Computed values

| Formula | Space group | Case | Functional | Remark | Result | lab value |
|---|---|---|---|---|---|---|
| GeBiInSe4 | I-4m2 | - | PBE | - | electronic density of states near the Fermi level (within about 0.2 eV) 0.201 states/eV per atom | - |
| Li2NiW2O8 | P-1 | -1.5% biaxial strain in the (010) plane | LDA+U | - | total magnetic moment per atom 0.15 μ_B/atom | - |
| Li5Sn7 | I4mm | - | PBE | - | volume per atom 22.8 A^3/atom | - |
| V4Mn2Ni3O18 | P-1 | - | r²SCAN | - | largest atomic spin magnetic moment 2.860 μ_B | - |
| OsRu3Sb8 | C2/m | - | HSEsol | - | calculated lowest direct band-gap energy E_dir 1.121 eV | - |
| α-quartz SiO2 | - | - | WC | - | volume per atom 12.2 A^3/atom | volume 12.55 Å³/atom (diffraction) |
| ZrGe2SiO8 | C2 | C2 order with 50% unlike pairs | SevenNet-0 (machine-learned potential) | - | volume per atom 18.4 A^3/atom | - |
| PbSi5N8 | R-3m | - | PBEsol | doubtful | mean electronic dielectric constant ε∞ 6.320; mean long-wavelength refractive index 2.514 | - |